GW (G0W0@PBE) gives AsAl2BN4 [Cm] a computed band gap of 1.3 eV.
GW (G0W0@PBE) gives SrTiN$_{2}$ [P4/nmm, tetragonal] (under 20 GPa) a computed band gap of 1.7 eV. Measurements on SrTiN2 (P4/nmm) at ambient pressure find a band gap of 1.63 eV (polycrystal, optical absorption edge).
PBE0@PBE gives SrMgSe$_{2}$ [P4/mmm, tetragonal] a computed band gap of 2.4 eV.
PBE+D4 predicts that Cu$_{2}$BiSbO$_{4}$ [P2$_{1}$/m, monoclinic] has a computed band gap of 0.4 eV.
vdW-DF-cx gives La3Tl [Pm-3m] a computed band gap of 0.0 eV. As measured, La3Tl (Pm-3m) has a band gap of 0 eV (L1_2, AuCu3 type, a metal, no gap).
HSE06@PBE predicts that Be$_{2}$Cd$_{4}$Se$_{3}$Te$_{3}$ [P3m1, trigonal] has a computed band gap of 1.1 eV.
DFT (PBE) gives a sheet of PtMoS$_{4}$ a computed band gap of 0.0 eV.
PBE0@PBE predicts that La$_{2}$YAl$_{3}$O$_{9}$ [P-3m1, trigonal] (-0.8% uniaxial deformation along [11-20]) has a computed band gap of 5.6 eV.
revTPSS predicts that Mg$_{10}$TlIn [C2, monoclinic] ((001) biaxial strain, ε = -3.6%) has a computed band gap of 0.0 eV.
B3LYP predicts that hexagonal InN has a computed band gap of 1.0 eV. Experiment gives InN (P63mc) a band gap of 0.7 eV (300 K, direct).
DFT (PBEsol) gives B2 MgSc (-2% uniaxial deformation along [110]) a computed band gap of 0.0 eV.
DFT-LDA gives In$_{4}$Se$_{3}$S [P3m1, trigonal] a computed band gap of 0.3 eV.
PBE+D3(BJ) gives HfCl4 [P2/c] (+2.25% shear strain between [010] and [001]) a computed band gap of 3.9 eV.
PW91 gives CaMgF4 [P4/mmm] (+1% biaxial strain in the (100) plane) a computed band gap of 6.1 eV.
AM05 gives Co4HfZrSi4 [Cmmm] (-3% uniaxial strain along [010]) a computed band gap of 0.0 eV.
HSE06@PBE gives Sn$_{5}$MgO$_{6}$ [P4mm, tetragonal] ((001) biaxial strain, ε = +1.5%) a computed band gap of 1.2 eV.
WC predicts that Be [P6$_{3}$/mmc, hexagonal] ((0001) biaxial strain, ε = +0.8%) has a computed band gap of 0.0 eV. Experiment gives unstrained Be (P63/mmc) a band gap of 0 eV (a metal, no gap).
PW91 gives AlB2-type TiB2 [P6/mmm] (at 12 GPa) a computed band gap of 0.0 eV. As measured, TiB2 (P6/mmm) at ambient pressure has a band gap of 0 eV (a metal, no gap).
PBE+D3 gives SiO2 [I-4] (-0.75% biaxial strain in the (110) plane) a computed band gap of 5.7 eV. Measurements on unstrained SiO2 (amorphous, fused silica) find a band gap of 9.0 eV (298 K).
DFT (PBEsol) gives La$_{3}$ScO$_{6}$ [Pm, monoclinic] (remark: doubtful: it relaxed to a cell whose proportions differ from the given one's by over 8%) a computed band gap of 3.6 eV.
DFT (PBE) predicts that monoclinic BaBiO3 [C2/m] (+1.5% biaxial strain in the (001) plane, other dimensions held) (remark: doubtful: the gap is so narrow that the bands may be crossed or inverted) has a computed band gap of 0.1 eV.
r2SCAN meta-GGA predicts that Hf$_{3}$ZrO$_{8}$ [Pmm2, orthorhombic] has a computed band gap of 5.0 eV.
PBE0 gives Hf2TiS3Se3 [P3m1] a computed band gap of 1.5 eV.
DFT (PBE) gives Ba2CaWS6 [I4/m] (+3% biaxial strain in the (100) plane, other dimensions held) a computed band gap of 0.3 eV.